Computed values

## monoclinic CaGe2O5, uniaxial strain ε = -3% along [010]
GGA-PBEsol results
mean atomic volume: 11.3 Å3/atom
lab value: unstrained CaGe2O5 (P1): volume = 11.28 Å³/atom (diffraction)

## Pd2NiGa (space group P4/mmm, no. 123)
OFR2 results
mean atomic volume: 13.3 Å3/atom

## Sr2LaFe2RuO9 (space group P-3m1, no. 164)
GGA-PBEsol results
mean atomic volume: 11.4 Å3/atom

## ordered Hg0.2Cd0.8S0.4Te0.6 (space group R3m, no. 160)
GGA-PBEsol results
mean atomic volume: 30.3 Å3/atom

## Sr2SiO4 (space group I4/mmm)
GGA-PBEsol results
mean atomic volume: 11.9 Å3/atom

## ordered W0.5Mo0.5Ru (space group P4/mmm, no. 123)
LDA results
mean atomic volume: 14.2 Å3/atom

## CaGeN (space group P4/nmm, no. 129)
LDA results
mean atomic volume: 15.2 Å3/atom

## Ag3TiF7 (space group R3m, no. 160), uniaxial strain ε = -1% along [11-20]
r²SCAN+rVV10 results
mean atomic volume: 12.9 Å3/atom

## NbCu (space group P63/mmc, no. 194)
HSE06 results
mean atomic volume: 16.3 Å3/atom

## Rb2LiIrI6 (space group P-3m1, no. 164), at p = 2 GPa
OFR2 results
mean atomic volume: 32.6 Å3/atom

## AlN, uniaxial strain ε = -2% along [0001]
PET-OMAD-S (machine-learned potential) results
mean atomic volume: 10.3 Å3/atom
lab value: unstrained AlN (P63mc): volume = 10.43 Å³/atom (diffraction)

## Al3InP3Sb (space group Pmm2)
PET-OMat-S (machine-learned potential) results
mean atomic volume: 24.3 Å3/atom